Computed values

SCAN+rVV10 gives InAl3P3As (R3m) an atomic volume of 22.1 Å³/atom.
DFT-PBEsol predicts that TaRuIrAl (Pmmm) has an atomic volume of 14.6 Å³/atom.
DFT (r2SCAN) gives BaPbLu4O8 (Amm2) ((001) in-plane biaxial strain of -1.5%) a strain energy per atom of 4.777 meV atom⁻¹ and a half-trace of the in-plane stress tensor (compression negative) of -3.519 GPa.
hybrid DFT (HSE06) gives In2Al3P4As (Imm2) a calculated energy gap of 2.14 eV.
vdW-DF-C09 gives ordered Sn0.375Ge0.625 (P-4m2) ((110) in-plane biaxial strain of -0.75%) a density of electronic states g(E) within roughly 0.2 eV on either side of the Fermi level of 0.052 states/eV per atom.
DFT-PBEsol predicts that KRhO2 (R3m) has a lowest zone-center optical phonon frequency (negative if imaginary) of 126.1 1/cm, an ε∞ (isotropic average) of 6.592 and a directionally averaged long-wavelength refractive index of 2.568.
DFT (LDA) predicts that SrMgSi (P42/mmc) has an atomic volume of 28.3 Å³/atom.
r2SCAN+D3(BJ) predicts that Sn2HfS3Se3 (P3m1) has a ρ of 5.665 g/cm3, an average nearest-neighbor distance ⟨dNN⟩ of 2.612 Å, a unit-cell edge length a of 3.725 Å, a c-axis lattice parameter of 18.27 Å and an average distance from the Hf site to its 6 nearest neighbors of 2.612 Å.
DFT (r2SCAN) gives Ba2SrGa2 (P-3m1) a bulk resistivity × MFP, c direction of 68.84 10⁻¹⁶ Ω m².
DFT-PBEsol predicts that MgHg2ZnTe4 (P3m1) (+2.25% shear deformation between [11-20] and [0001]) has a lowest zone-center optical phonon frequency (negative if imaginary) of 18.46 1/cm.
PBEsol on HSE06 bands+SOC gives zinc-blende BeS ((001) in-plane biaxial strain of -1.5%) a 300 K electron mobility averaged over x, y and z of 624.2 cm²/Vs, an average electron mobility μe parallel to the strain plane at 300 K of 539.0 cm²/Vs, an electron mobility μ⊥ (perpendicular to the strained plane, T = 300 K) of 794.5 cm²/Vs, a μp at 300 K (isotropic average) of 202.6 cm²/Vs, a μp (∥ strained plane, avg., 300 K) of 199.5 cm²/Vs and a hole mobility perpendicular to the strained plane at 300 K of 208.8 cm²/Vs.
r2SCAN+SOC predicts that HfNb3C2P2 (P3m1) (remark: doubtful: it includes the strain energy of another functional's geometry) has a ΔHf of -1.02 eV per atom.
DFT-PBEsol predicts that InGa2Te2 (R3m) has a C33 of 67.73 GPa, a C44 of 32.63 GPa, a VRH Poisson's ratio of 0.261, a polycrystalline longitudinal elastic wave velocity vl of 3.364 km s⁻¹, a polycrystalline transverse sound velocity of 1.913 km s⁻¹ and a ΘD (elastic) of 214.4 K.
PET-MAD-S 1.6 (machine-learned potential) predicts that Ti2WB2 (P4/mbm) has an atomic volume of 11.5 Å³/atom.
DFT (r2SCAN) predicts that InVO4 (Cmcm) (remark: without LO-TO splitting) has a highest Γ-point phonon frequency of 949 1/cm. Measurements on InVO4 (Cmcm) find a highest zone-centre phonon of 918 cm⁻¹ (Raman).
SG4 gives brownmillerite Sr2In2O5 (Ima2) (+1.6% axial strain in the [100] direction) a strain energy per atom of 1.112 meV atom⁻¹ and an axial stress under uniaxial loading (tensile positive) of 1.610 GPa.
MACE-MPA-0 (machine-learned potential) gives AgGeTaO5 (C2/c) an atomic volume of 13.8 Å³/atom.
DFT (LDA) gives PdSn2 (Fm-3m) (+3% axial strain in the [001] direction) (remark: doubtful) a strain energy per atom of 3.946 meV atom⁻¹.
hybrid DFT (HSE06) gives CaPd2Ga3 (P6/mmm) (remark: without LO-TO splitting) a highest Γ-point phonon frequency of 253 1/cm.
DFT-PBEsol predicts that W2Nb (Cmmm) (on the lattice of W2Mo) has a room-temperature resistivity of 3.4 μΩ-cm.
HSE06+D3(BJ) predicts that TiTe2 (P63mc) ((0001) in-plane biaxial strain of +3%) has an atomic volume of 26.0 Å³/atom. Experiment gives unstrained TiTe2 (P-3m1) a volume of 26.76 Å³/atom (diffraction).
DFT (r2SCAN) gives LuGa3Al2P6 (P3m1) an ε∞ (isotropic average) of 8.465 and a directionally averaged long-wavelength refractive index of 2.909.
optB88-vdW predicts that SrRh2B2N (I4/mmm) (remark: without LO-TO splitting) has a highest Γ-point phonon frequency of 1135 1/cm.
DFT-PBEsol gives Al2BP2As (I-4m2) (-1% axial strain in the [100] direction) a strain energy per atom of 0.875 meV atom⁻¹ and an axial stress under uniaxial loading (tensile positive) of -1.547 GPa.